How well do first-principles methods describe C6H4CuN4O2 (P212121)?

Volume: lab: 11.33 Å³/atom (294 K, diffraction) | calculated: r2SCAN+rVV10 10.63 Å³/atom